DFT results

Calculations on ScCaSb in I4/mmm with PET-OMAD-S (machine-learned potential) yield a formation enthalpy of -0.88 eV atom⁻¹.

With r²SCAN, we obtain for Cr7Ge in Pm-3 (+1% biaxial strain in the (001) plane) (remark: without LO-TO splitting) a highest phonon wavenumber at q = 0 (without LO–TO splitting) of 327 cm^-1.

Calculations on Na4OI2 in I4/mmm with MS-PBEl yield an average volume per atom of 26.2 Å^3/atom. Measurements on it find a volume of 24.67 Å³/atom (diffraction).

With BEEF-vdW, we obtain for Al₂Ga₃BP₆ in P3m1 a lowest ω_opt(Γ) (< 0 if imaginary) of 59.54 cm^-1.

With r2SCAN+D3(BJ), we obtain for zirconium(IV) telluride (ZrTe₂) in R-3m a lowest ω_opt(Γ) (< 0 if imaginary) of 102.1 cm^-1.

Calculations on CuRuMo in I4mm with RPA@r2SCAN yield a formation enthalpy of 0.17 eV atom⁻¹.

Calculations on SnWTa₂Se₈ in P3m1 with LDA yield a N(E) within ~0.4 eV of E_F of 0.478 states/eV per atom.

With HSE06, we obtain for Ag₃Rb₃Sb₂ in R-3m a calculated energy band gap of 1.81 eV.

Calculations on LaPdGe2Si in I4mm with HISS yield a N(E) within ~0.2 eV of E_F of 0.202 states/eV per atom, a VRH shear modulus G of 42.17 GPa, a Young's modulus E in the Hill approximation of 112.0 GPa, a stiffness matrix element C11 of 141.8 GPa, a stiffness matrix element C12 of 105.6 GPa and a stiffness matrix element C13 of 80.77 GPa.

Calculations on GaB₃Sb₃As in Pmm2 with vdW-DF3-opt1 yield an effective mass of electrons of 0.26 m_0.

With PBEsol, we obtain for TiRu2AgAl2 in Cmmm a formation enthalpy of -0.48 eV atom⁻¹.

With PBEsol, we obtain for Cs2CuCl in Cmcm an average volume per atom of 40.1 Å^3/atom.

With LDA, we obtain for AlPN₂ in P-4m2 a N(E) within ~0.2 eV of E_F of 0.234 states/eV per atom.

Calculations on TlCaSbBr₂F₄ in C2 with r²SCAN (remark: doubtful) yield an effective mass of electrons of 0.70 m_0.

With HSE06, we obtain for θ-TaN in P-6m2 (-0.75% biaxial strain in the (10-10) plane) an E(ε) − E(0) of 3.323 meV per atom and a mean in-plane stress σ_∥ (positive = tensile) of -6.654 GPa.

With N12, we obtain for PbFrF₃ in R3c an effective mass of electrons of 0.57 m_0.

With r²SCAN, we obtain for KAuI2 in P63/mmc a hole effective mass m_h* harmonically averaged over directions of 1.387 m_0.

Calculations on Sc2BiSbO8 in Immm with r²SCAN yield a hole effective mass m_h* harmonically averaged over directions of 1.639 m_0.

Calculations on GaAuSTe in Cc with r²SCAN yield a hole effective mass m_h* harmonically averaged over directions of 0.550 m_0, a VRH shear modulus G of 14.52 GPa, a Young's modulus E in the Hill approximation of 36.89 GPa, a Poisson's ratio (Voigt–Reuss–Hill average) of 0.271 and a longitudinal wave speed c_L in a polycrystal of 2.618 km s⁻¹.

Calculations on beta-gallium(III) nitride ((110)-plane biaxial strain: +2%) with optB88-vdW yield an average volume per atom of 12.1 Å^3/atom. In experiments on unstrained GaN (P63mc), the volume is 11.52 Å³/atom (diffraction).

With r²SCAN, we obtain for Ru₂BaSb₂ in I4/mmm a formation enthalpy of -0.53 eV atom⁻¹.

Calculations on zirconium orthogermanate (ZrGeO₄) in Cmmm ((010)-plane biaxial strain: +1.6%) with HSE06 yield a calculated energy band gap of 2.91 eV.

Calculations on rock salt lead(II) telluride in Fm-3m (+3.6% uniaxial deformation along [111], cell otherwise fixed) with SevenNet-0 (machine-learned potential) yield a lowest ω_opt(Γ) (< 0 if imaginary) of 30.71 cm^-1.

Calculations on Rh₃FeMn₂Zr₆ in Cmmm with MACE-MPA-0 (machine-learned potential) yield a bulk elastic modulus of 138 GPa.